## FeSiO3 orthopyroxene
r2SCAN+U results
ΔEf: -2.48 eV atom⁻¹
observed: formation enthalpy = -2388.2 kJ/mol for Fe2Si2O6, or -2.4752 eV/atom (ferrosilite, 298 K)

## Ca4GdO10B3 (Cm, #8)
r2SCANh results
G_iso: 44.8 GPa
polycrystalline Young's modulus E: 118 GPa
ν_iso: 0.320
elastic stiffness coefficient c11: 177 GPa
elastic stiffness coefficient c12: 70.1 GPa
elastic stiffness coefficient c13: 86.0 GPa

## Na2MnGe2Se6 (I4/mcm)
HSE06+D3 results
remark: D3 may have made this false; in its own antiferromagnetic order
magnetic moment per atom: 0.00 μB per atom

## h-MnYO3 (P6_3cm, #185), DFT+U geometry obtained with the r2SCAN functional
r2SCAN+U with independent particles and HSE06's gap, where absorption reaches 1 per μm results
calculated optical gap: 2.59 eV
observed: optical gap = 1.35 eV (powder, absorption edge)

## HoB2 (P6/mmm, #191)
rev-vdW-DF2 results
ΔEf: -0.66 eV atom⁻¹

## MnBi2Te4 (R-3m, #166)
DFT (LDA) results
bulk modulus B0: 42 GPa

## SbO2 (Pna2_1, #33)
r2SCAN+D4 results
cell length a: 5.438 angstrom
lattice constant b: 4.819 angstrom
unit-cell parameter c: 11.809 angstrom
observed: a = 5.456, b = 4.814, c = 11.787 Å (diffraction, on the paper's own axes)

## chalcopyrite InLiTe2 (I-42d, #122)
BLYP results
ΔEf: -0.75 eV atom⁻¹

## C14 Os2La
AM05 results
m_spin(Os): 0.00 Bohr magnetons

## As2O5 (P2_12_12_1, #19)
PET-MAD (a learned potential that was trained on r2SCAN), at its own relaxed structure and not DFT's results
ΔEf: -1.20 eV atom⁻¹
observed: formation enthalpy = -924.9 kJ/mol, or -1.369 eV/atom (orthorhombic, 298.15 K)

## tetragonal Ni3P
DFT-PBEsol results
ΔEf: -0.51 eV atom⁻¹
observed: formation enthalpy = -200.2 kJ/mol (298 K, relative to white phosphorus)

## natalyite (VNaSi2O6)
DFT-HSE06 results
bulk modulus B0: 121 GPa
observed: bulk modulus = 114.7 GPa (single crystal, single-crystal XRD in diamond-anvil cell to 11 GPa)

## Ta3N5 (Cmcm)
DFT-PBEsol results
remark: the highest of several in any direction
wavenumber of the LO mode at the zone centre: 934 cm-1

## perovskite YTiO3 (Pnma)
PBE+D3 results
bulk modulus B0: 192 GPa
observed: bulk modulus = 163 GPa (orthorhombic perovskite (GdFeO3 type), 295 K, synchrotron powder XRD in diamond-anvil cell)

## cubic In2CdS4
PBE0 results
high-frequency relative permittivity: 6.03
observed: electronic permittivity = 6.5

## skutterudite RhSb3
DFT-r2SCAN results
cell length a: 9.312 angstrom
observed: a = 9.226 Å (skutterudite)

## δ-TiH2
OFR2 results
magnetic moment per atom: 0.00 μB per atom

## Li2WO4 (R-3)
r2SCAN, corrected for spin-orbit coupling results
ΔEf: -2.42 eV atom⁻¹
observed: formation enthalpy = -1603 kJ/mol

## Ir2EuSi2 (I4/mmm, #139)
DFT-HSE06 results
magnetic moment per atom: 1.40 μB per atom

## rutile TiO2 (P42/mnm)
PET-OMATPES (a learned potential that was trained on r2SCAN), at its own relaxed structure and not DFT's results
cell volume per atom: 10.4 Å³ per atom
observed: volume = 10.40 Å³/atom (diffraction)

## chalcopyrite CuInSe2 (I-42d)
BLYP results
elastic stiffness coefficient c33: 61.2 GPa
elastic stiffness coefficient c44: 28.9 GPa
elastic stiffness coefficient c66: 29.0 GPa

## PtS (P42/mmc)
r2SCAN0 results
calculated electronic band gap: 2.58 eV
observed: optical gap = 0.8 eV (298 K)

## monoclinic Bi2O3
RPBE results
cell length a: 5.979 angstrom
lattice constant b: 8.878 angstrom
unit-cell parameter c: 7.727 angstrom
∠(a, c): 113.15 °
observed: a = 5.849, b = 8.164, c = 7.504 Å (alpha, monoclinic, 300 K, synchrotron powder XRD, on the paper's own axes)

## ZrGeO4 (I4_1/a, #88)
revPBE+D3 results
ΔEf: -2.51 eV atom⁻¹